DFT results

AM05 gives tantalum hafnium nitride (TaHf7N4) (P3m1, No. 156) (+1.6% biaxial (0001) strain at constant perpendicular cell length) a DOS within ~0.4 eV of E_F of 0.595 states/eV per atom.
As measured, unstrained Co2FeSi (L2_1 Heusler, Fm-3m) has a = 5.64 Å (powder X-ray diffraction). PBEsol gives cobalt iron silicide (Co2FeSi) (Fm-3m, No. 225) (-1.5% uniaxial strain parallel to [111]) an a of 5.531 Å, a mass density of 7.925 g cm⁻³, a mean NN distance of 2.363 Å, a shortest Fe–X distance (X in the first shell) of 2.368 Å, a d_max from Fe to its first coordination shell of 2.404 Å and a mean lateral strain ε_lat of 0.365 %.
r²SCAN+rVV10 predicts that iron tin selenide (Fe3SnSe2) (P6_3/mmc, No. 194) (cell parameters taken from Fe3SnTe2) has a calculated bandgap energy of 0.0 eV.
PBEsol predicts that Ba2SiO4 (P2_1/m, No. 11) (-3.6% biaxial (100) strain at constant perpendicular cell length) has a CBM effective mass of 1.11 mₑ.
r2SCAN gives yttrium tantalum nitride (YTaN2) (P3m1, No. 156) (P3m1 atomic arrangement with 38% mixed pairs) a volume per atom of 12 Å3/atom.
PBEsol gives barium strontium aluminum arsenide (Ba2SrAl2As4) (C2/m, No. 12) an a of 16.17 Å, a cell length b of 4.165 Å, a c of 7.812 Å, a mass density of 4.825 g cm⁻³, a mean NN distance of 2.711 Å and a β angle of the conventional unit cell of 110.5 deg.
PBEsol+DMFT predicts that the Ni-Sn compound Ni7Sn (P-6m2, No. 187) (-2.4% biaxial strain parallel to (0001)) has a largest long-lived d-shell local moment in the paramagnetic state of 0.304 μB, a max. instantaneous d moment of 1.040 μB and a quasiparticle mass enhancement of 2.001.
r2SCAN predicts that yttrium chromium boride (Y2Cr2B3) (C2/m, No. 12) has a DOS within ~0.2 eV of E_F of 0.589 states/eV per atom.
r2SCAN predicts that ordered Sr3As1.5P0.5 (Cm, No. 8) has a CBM effective mass of 0.44 mₑ.
HSE06 predicts that tungsten gallium carbide (W2GaC) (P6_3/mmc, No. 194) has a bulk modulus B of 231 GPa.
LAK predicts that KNaSr2Cl6 (R3) (+2.25% uniaxial strain along [11-20], other dimensions held) has a calculated smallest direct gap of 5.734 eV.
rev-vdW-DF2 predicts that ordered GeTe0.5Se0.5 (P4/mmm, No. 123) has a calculated bandgap energy of 0.0 eV.
PBEsol+D3 predicts that CdClI (P2/m, No. 10) has a relative energy E_rel (reference: C2/m ordering) of 5.096 meV/atom.
PBEsol predicts that KYCoCl6 (P312) has a volume per atom of 28 Å3/atom.
PET-OMat-S (machine-learned potential) predicts that the Sr-Pd-Sn compound SrPdSn2 (Cmcm, No. 63) (remark: without LO-TO splitting) has a top zone-centre optical mode of 187 1/cm.
LDA predicts that barium vanadium nickel phosphide (BaVNiP2) (I-4m2, No. 119) (+2% biaxial strain parallel to (001)) has a magnetic moment of 0.2 Bohr magnetons per atom.
r²SCAN+rVV10 gives the Ni-Ru-Al compound Ni2RuAl4 (R3m, No. 160) a DOS within ~0.2 eV of E_F of 0.649 states/eV per atom.
PBEsol gives ordered Cd0.75Hg0.25S (Amm2, No. 38) (+1.5% biaxial (010) strain at constant perpendicular cell length) a CBM effective mass of 0.09 mₑ.
In experiments on CoPt3 (Pm-3m), the ordered moment is 1.64 μB (for Co, polarized neutron diffraction). PBEsol predicts that the Co-Pt compound CoPt3 (Cmmm, No. 65) has a DOS within ~0.2 eV of E_F of 1.297 states/eV per atom, an average band velocity magnitude at E_F of 3.357 10⁵ m/s, a spin polarization around the Fermi energy of -46.98 %, a VRH shear modulus G of 109.4 GPa, a Young's modulus (Voigt–Reuss–Hill average) of 289.2 GPa and a largest local magnetic moment (spin contribution) of 1.988 μB.
Measurements on ZrBi (Cmcm) find a volume of 24.80 Å³/atom (293 K, diffraction). PET-OMAD-S (machine-learned potential) gives the Zr-Bi compound ZrBi (P2_13, No. 198) a volume per atom of 24 Å3/atom.
PBEsol+DMFT gives C20H12N4NiS8 (P-1, No. 2) a largest long-lived d-shell local moment in the paramagnetic state of 0.260 μB, a max. instantaneous d moment of 1.015 μB and a quasiparticle mass enhancement of 1.156.
LDA gives Hg4ZnSe2Te3 (R3m) (+3% shear strain between [0001] and [1-100]) a strain energy of 1.105 meV/atom and a shear component of the stress tensor of 0.385 GPa.
r²SCAN+rVV10 predicts that tin yttrium sulfide (SnY4S7) (P-3m1, No. 164) (at 0.5 GPa) has an a of 4.008 Å, a c of 21.47 Å, a mass density of 3.885 g cm⁻³, a mean NN distance of 2.710 Å, a shortest S–X distance (X in the first shell) of 2.614 Å and a d_max from S to its first coordination shell of 2.917 Å.
WC gives barium yttrium germanide (BaYGe2) (Cmcm, No. 63) a DOS within ~0.2 eV of E_F of 0.714 states/eV per atom.
PBEsol+SOC predicts that Rb2MnBr4 (I4/mmm) (remark: not the ground state) has a largest local magnetic moment (spin contribution) of 4.423 μB and a highest atom-resolved orbital moment m_L in absolute value of 0.008 μB.
PBEsol+DMFT predicts that PbCuAsS4 (I-4, No. 82) (I-4 atomic arrangement with 33% mixed pairs) has a largest long-lived d-shell local moment in the paramagnetic state of 0.048 μB, a max. instantaneous d moment of 0.498 μB and a quasiparticle mass enhancement of 1.023.
PET-MAD-S 1.6 (machine-learned potential) gives Ag2InAsS4 (Fmm2, No. 42) (remark: doubtful: the cells may differ in a second way, such as a distortion that only some of them made, so their differences needn't come from the stated change) a relative energy E_rel (reference: I-4 ordering) of -15.06 meV/atom.
PBEsol+D3(BJ) gives neptunium sulfide (NpS) (Pm-3m, No. 221) a ΔE_f of -0.9 eV atom⁻¹.
rev-vdW-DF2 predicts that nickel aluminum chloride (NiAlCl6) (C2/m, No. 12) (+4.5% biaxial (100) strain at constant perpendicular cell length) has a DOS within ~0.4 eV of E_F of 0.366 states/eV per atom, a spin polarization around the Fermi energy of 81.10 %, a largest local magnetic moment (spin contribution) of 0.686 μB, a strain energy of 20.58 meV/atom and an average in-plane normal stress (+ tensile, − compressive) of 3.478 GPa.
DSH predicts that scandium tungsten oxide (Sc6WO12) (R-3, No. 148) has a calculated smallest direct gap of 5.631 eV.
PET-MAD-S 1.6 (machine-learned potential) predicts that Sc3As2S (P-3m1, No. 164) has an elastic stiffness constant C44 of 69.44 GPa, a ν (Hill average) of 0.220, a polycrystalline P-wave velocity of 6.041 km s⁻¹, a S-wave velocity of the polycrystalline material of 3.618 km s⁻¹ and a Debye temperature from elastic wave velocities of 442.2 K.
r2SCAN predicts that SrNbPSe2 (P4/mmm, No. 123) has a mass density of 4.864 g cm⁻³, a mean NN distance of 2.689 Å, an a of 5.118 Å, a c of 4.816 Å and a Se-site bond length averaged over the 2 nearest neighbours of 2.559 Å.